- Sc2V2As3PO16 in Cm: HSE06 largest spin moment on one atom 1.870 μB
- Fr2Ni3S4(110) slab in Fmmm, No. 69, 7.6 Å film: r2SCAN+rVV10 largest spin moment on one atom 0.675 μB
- CdI2-type VBr2, 2D sheet, 1 layer: HISS (remark: not the ground state) largest spin moment on one atom 2.757 μB
- K2CuVS4 in Fddd, (100) surface, 4.0 Å film: r2SCAN largest spin moment on one atom 2.285 μB
- Ba6Ni2S3O5 in C2, No. 5: SCAN+rVV10 largest spin moment on one atom 1.370 μB
- LaVO3 in Pnma: HSE06 (remark: not the ground state) largest spin moment on one atom 1.514 μB; vs experimental value: ordered moment 1.3 μB (distorted perovskite, for V, neutron scattering)
- Cs3CrF6 in Fm-3m: vdW-DF largest spin moment on one atom 2.730 μB
- CeTeCl in P4/nmm, (100) surface, 4.4 Å film: r2SCAN largest spin moment on one atom 0.960 μB
- CaCu3Sn4O12 in Im-3, No. 204: r2SCAN+D3(BJ) largest spin moment on one atom 0.676 μB
- Ca2FeReO6(010) slab in P21/c, No. 14, 11.1 Å film: PBEsol (remark: doubtful: differences from other cells or methods may come from unequal k-meshes, smearings or other settings) largest spin moment on one atom 3.257 μB
- SrCrF6(11-20) slab in R-3m, No. 166, 3.6 Å film: MS0 largest spin moment on one atom 1.872 μB
- RbTl3I4 in Cmmm, No. 65, neutral H interstitial (H_i), 32-atom cell: PBEsol (remark: doubtful) largest spin moment on one atom 0.454 μB
- CrBr2 in P42/mnm, No. 136: vdW-DF-cx largest spin moment on one atom 3.960 μB
- KNiAu3C6N6 in P312, No. 149: r2SCAN+rVV10 largest spin moment on one atom 1.719 μB
- LuF3 in Pm-3m, No. 221, neutral F vacancy (V_F), 32-atom cell: r2SCAN+D3(BJ)-ATM (remark: doubtful: the result may have an error that comes from the set-up or the analysis) largest spin moment on one atom 0.045 μB
- Ba3Fe2ZnO9 in P-3m1: HSE06 largest spin moment on one atom 3.159 μB
- Ba3MnSn2O9 in P-3m1, No. 164: r2SCAN largest spin moment on one atom 2.790 μB
- TiVO4(110) slab in C2221, No. 20, 4.6 Å film: PBEsol largest spin moment on one atom 0.719 μB
- Sr5Ca3Si4 in Pm, No. 6, neutral Sr vacancy (V_Sr) (site 1 of 5), 24-atom cell: r2SCAN (remark: doubtful: differences from other cells or methods may come from unequal k-meshes, smearings or other settings) largest spin moment on one atom 0.392 μB
- Cu2Te2O5Cl2 in P-4, No. 81: r2SCAN (remark: not the ground state) largest spin moment on one atom 0.659 μB; vs experimental value: ordered moment 0.88 μB (single crystal, for Cu, 2 K, single-crystal neutron diffraction with polarimetry)
- hexagonal Ho2O3: r2SCAN (remark: not the ground state; doubtful: the cell isn't fully relaxed) largest spin moment on one atom 3.912 μB
- Fe(111) slab in Fm-3m, No. 225, 5.9 Å film: r2SCAN (remark: doubtful) largest spin moment on one atom 3.082 μB
- LiSrCuF6 in P312: v2-sregTM largest spin moment on one atom 1.156 μB
- 4H-SiC in P63mc, No. 186, Ag substitutional on Si (Ag_Si) (site 1 of 2), 1 in 16: LDA largest spin moment on one atom 0.158 μB